Benchmark for o'-P2O5 (Pnma)

Volume: calculated: r2SCAN 11.73 Å³/atom; r2SCAN+rVV10 11.32 Å³/atom | lab: 11.69 Å³/atom (diffraction); 11.50 Å³/atom (233 K, diffraction)
Density: calculated: r2SCAN+rVV10 2.98 g/cm³; r2SCAN 2.87 g/cm³ | lab: 2720 kg/m³, or 2.72 g/cm³ (layer form); 2.89 g/cm³ (O′ (orthorhombic)); 2.93 g/cm³ (orthorhombic)